Q: What does r²SCAN+rVV10 give for ZrNdAs (P4/nmm)?
A: The formation energy from the elements is -1.16 eV per atom.

Task: estimate the r²SCAN+rVV10 result for Co₂CuO₄H (R3̄m).
Answer: bulk modulus 225 GPa

Task: estimate the r²SCAN+D4 result for NbSiS₂Br₆ (P1̄).
Answer: formation energy from the elements -0.95 eV per atom

Q: What does DFT-r2SCAN give for GdTiNbN4 (I212121)?
A: The largest site-resolved magnetic moment is 6.85 μ_B, the net magnetization is 0.00 T and the ferromagnetic stabilization energy relative to the lowest competing magnetic order is -1 meV per magnetic atom.

Task: estimate the PBE+U result for CrMoO4 (Cmmm).
Answer: total magnetic moment per atom 0.67 Bohr magnetons per atom

Q: What does DFT-HSE06 give for BeCa₂P₂ (Pnma)?
A: The calculated bandgap is 0.82 eV.

Q: What does r²SCAN+D4 give for Si₂N₂H₆Cl₁₀ (P1)?
A: The formation energy from the elements is -0.93 eV per atom.

Task: estimate the r²SCAN+rVV10 result for Mg₃BaKAs₃ (P4/nmm).
Answer: total magnetic moment per atom 0.00 Bohr magnetons per atom

Task: estimate the DFT-HSE06 result for mercuric oxide (HgO) (P4₂/ncm).
Answer: calculated smallest direct gap 2.55 eV

Task: estimate the r²SCAN+rVV10 result for PdAsS (C2/c).
Answer: calculated bandgap 0.89 eV

Q: What does DFT-r2SCAN give for MnMgH₃ (Pm3̄m)?
A: The calculated smallest direct gap is 0.93 eV.

Task: estimate the r²SCAN+U result for barium hexafluorotitanate (BaTiF₆) (R3̄m).
Answer: density ρ 4.34 g/cc and ΔE vs. competing phases -95 meV atom⁻¹

Task: estimate the r²SCAN+rVV10 result for Zr₃Mg₇As₄Se₆ (R3̄m).
Answer: volume 20.5 Å³ per atom

Task: estimate the DFT-r2SCAN result for PdHgCu₂O₄ (C2).
Answer: volume 12.6 Å³ per atom

Q: What does DFT-r2SCAN give for Rh₄U₃Ge₄ (I4̄3m)?
A: The total magnetic moment per atom is 0.92 Bohr magnetons per atom.

Measurements on Cr2P2O7 (C2/c) find a volume of 11.83 Å³/atom (140 K, diffraction).
Q: What does DFT (LDA) give for chromium(II) diphosphate (Cr₂P₂O₇) (C2/m) (compare: mixture)?
A: The DFT-LDA atomic volume is 11.20 Å³ per atom, the LDA formation energy is -2.124 eV per atom and the maximum atomic moment m_max within the LDA is 2.92 μ_B.

Q: What does GW (G0W0@r²SCAN) give for KB₂F₇ (Pca2₁) (start: r²SCAN)?
A: The calculated bandgap is 14.08 eV.

Task: estimate the DFT-r2SCAN result for TiScLiO₄ (Cmcm).
Answer: total magnetic moment per atom 0.00 Bohr magnetons per atom

Task: estimate the DFT-PBEsol result for SmSbTe (P4/nmm).
Answer: ΔE(f → empty bands) in the Hubbard-I limit 6.4 eV

Q: What does DFT-r2SCAN give for CuCo₄Fe₃ (Im3̄m)?
A: The total magnetic moment per atom is 2.00 Bohr magnetons per atom.

Task: estimate the PBE+U result for FeAcO₃ (Pnma).
Answer: total magnetic moment per atom 0.00 Bohr magnetons per atom

Task: estimate the DFT-PBE result for CrNaP₂S₆ (P2/c).
Answer: volume 24.8 Å³ per atom

Q: What does r²SCAN+rVV10 give for CeWO3N (Cc) (remark: the magnetic order is undecided)?
A: The largest site-resolved magnetic moment is 0.94 μ_B, the net magnetization is 0.14 T and the ferromagnetic stabilization energy relative to the lowest competing magnetic order is 1 meV per magnetic atom.

Q: What does r²SCAN+U give for PtFeF₆ (R3̄)?
A: The formation energy from the elements is -1.96 eV per atom.

Task: estimate the DFT-r2SCAN result for PbLiNa₂ (P6₃/mmc).
Answer: formation energy from the elements -0.22 eV per atom

Task: estimate the r²SCAN+rVV10 result for silver metaborate (AgBO₂) (P2₁/c).
Answer: calculated bandgap 1.73 eV

Task: estimate the r²SCAN+U result for CrV2SbO8 (C2/m).
Answer: largest site-resolved magnetic moment 2.42 μ_B, net magnetization 0.47 T and ferromagnetic stabilization energy relative to the lowest competing magnetic order 13 meV per magnetic atom

Q: What does DFT-r2SCAN give for LaNi3B2 (P6/mmm)?
A: The total magnetic moment per atom is 0.00 Bohr magnetons per atom.

Task: estimate the DFT-PBE result for RhSbTe (P2₁3).
Answer: formation energy from the elements -0.49 eV per atom

Task: estimate the r²SCAN+U result for V₂MgLuO₆ (P1).
Answer: volume 10.7 Å³ per atom

Task: estimate the r²SCAN+U+rVV10 result for NaVCl3 (Cmcm).
Answer: calculated smallest direct gap 2.97 eV

Q: What does r²SCAN+rVV10 give for iron(II) perrhenate (FeRe₂O₈) (C2/m)?
A: The formation energy from the elements is -1.71 eV per atom.